Computed values

α-BeCl₂ (Ibam, No. 72) / DFT-PBEsol / lattice parameter a 5.710 Å / length of lattice vector b 10.470 Å / unit-cell edge length c 5.199 Å; vs experiment: a = 5.285, b = 9.807, c = 5.227 Å (diffraction, on the paper's own axes)
hauerite (MnS₂) / vdW-DF3-opt2 / lattice parameter a 5.493 Å; vs experiment: a = 6.109 Å (cubic)
K3Cu3Th2S7 (Cmcm) / DFT (LDA) / lattice parameter a 3.961 Å / length of lattice vector b 13.663 Å / unit-cell edge length c 24.161 Å
strontianite (SrCO₃) / B3LYP / lattice parameter a 6.172 Å / length of lattice vector b 5.150 Å / unit-cell edge length c 8.491 Å; vs experiment: a = 5.11 Å (oP20, on the paper's own axes)
ScRh3 (Pm-3m) / r2SCAN+D3 / lattice parameter a 3.876 Å; vs experiment: a = 3.9 Å (diffraction)
Cs₂CdGe₃S₈ (P2₁2₁2₁, No. 19) / DFT-PBEsol / lattice parameter a 7.411 Å / length of lattice vector b 12.733 Å / unit-cell edge length c 17.000 Å; vs experiment: a = 7.419, b = 12.51, c = 17.084 Å (293 K, diffraction, on the paper's own axes)
Ni₃Sn₄ (C2/m, No. 12) / DFT-PBE / lattice parameter a 12.306 Å / length of lattice vector b 4.099 Å / unit-cell edge length c 5.272 Å / β angle 105.06 °; vs experiment: a = 12.214, b = 4.06, c = 5.219 Å (diffraction, on the paper's own axes)
InTe-II / vdW-DF-cx / lattice parameter a 6.184 Å; vs experiment: a = 6.16 Å (NaCl type, made at high pressure and temperature)
phenakite-type Li₂BeF₄ / r2SCAN0 / lattice parameter a 13.175 Å / unit-cell edge length c 8.801 Å; vs experiment: a = 13.19, c = 8.87 Å (H1_3 type)
CaSi2B2O8 (Pnma) / revPBE / lattice parameter a 8.230 Å / length of lattice vector b 7.862 Å / unit-cell edge length c 8.923 Å; vs experiment: a = 8.047 Å (powder, 298 K, Guinier-Hagg XRD with Si standard, on the paper's own axes)
K₄Nb₂S₁₁ (Pca2₁, No. 29) / vdW-DF3-opt2 / lattice parameter a 13.066 Å / length of lattice vector b 7.385 Å / unit-cell edge length c 17.756 Å; vs experiment: a = 13.107, b = 7.471, c = 17.966 Å (293 K, diffraction, on the paper's own axes)
K₂Ce(PO₄)₂ (I4₁/amd, No. 141) / vdW-DF-cx / lattice parameter a 6.876 Å / unit-cell edge length c 17.712 Å; vs experiment: a = 7.032, c = 16.68 Å (diffraction)
KOH (P2₁/c, No. 14) / r2SCAN+D3 / lattice parameter a 5.540 Å / length of lattice vector b 3.941 Å / unit-cell edge length c 7.777 Å / β angle 110.83 °; vs experiment: a = 5.947 Å (77 K, neutron powder diffraction, on the paper's own axes)
monoclinic LiBO₂ / optB86b-vdW / lattice parameter a 5.879 Å / length of lattice vector b 4.381 Å / unit-cell edge length c 6.369 Å / β angle 115.83 °; vs experiment: a = 5.853, b = 4.346 Å (monoclinic, infinite BO2 chains, single crystal, P2_1/c setting, single-crystal XRD, on the paper's own axes)
W₅B₂₁ (P6₃/m, No. 176) / LAK / lattice parameter a 8.987 Å / unit-cell edge length c 6.398 Å
CuNb₃O₈ (P2₁/c, No. 14) / BLYP / lattice parameter a 7.754 Å / length of lattice vector b 5.119 Å / unit-cell edge length c 15.705 Å / β angle 106.54 °; vs experiment: a = 7.536 Å (powder X-ray diffraction, on the paper's own axes)
vacancy-ordered double perovskite Rb2SnBr6 (Fm-3m) / RPBE / lattice parameter a 11.518 Å; vs experiment: a = 10.678 Å (powder X-ray diffraction)
orthorhombic LaFeO₃ (Pnma, No. 62) / vdW-DF-cx / lattice parameter a 5.397 Å / length of lattice vector b 7.627 Å / unit-cell edge length c 5.466 Å; vs experiment: a = 5.56, b = 7.845, c = 5.544 Å (powder, X-ray diffraction, on the paper's own axes)
cubic double perovskite Sr₂AlNbO₆ / DFT (LDA) / lattice parameter a 7.692 Å; vs experiment: a = 7.779 Å (295 K, X-ray powder diffraction)
InPS₄ (I-4, No. 82) / r2SCAN0 / lattice parameter a 5.728 Å / unit-cell edge length c 9.042 Å; vs experiment: a = 5.623, c = 9.058 Å (diffraction)
Mn₃B₄ (Immm, No. 71) / DFT-HSE06 / lattice parameter a 3.006 Å / length of lattice vector b 3.224 Å / unit-cell edge length c 12.959 Å; vs experiment: a = 2.96, b = 3.032, c = 12.86 Å (diffraction, on the paper's own axes)
Cs₂HgCl₄ (Pnma, No. 62) / PBE0 / lattice parameter a 9.947 Å / length of lattice vector b 7.738 Å / unit-cell edge length c 14.039 Å; vs experiment: a = 9.789, b = 7.541, c = 13.418 Å (diffraction, on the paper's own axes)
SbTeI (C2/m, No. 12) / DFT-PBEsol / lattice parameter a 13.767 Å / length of lattice vector b 4.206 Å / unit-cell edge length c 9.164 Å / β angle 128.96 °; vs experiment: a = 13.698, b = 4.229, c = 9.191 Å (monoclinic, single crystal, single-crystal XRD, on the paper's own axes)
Th3P4-type La₃S₄ / r2SCAN+D3 / lattice parameter a 8.708 Å; vs experiment: a = 8.73 Å (diffraction)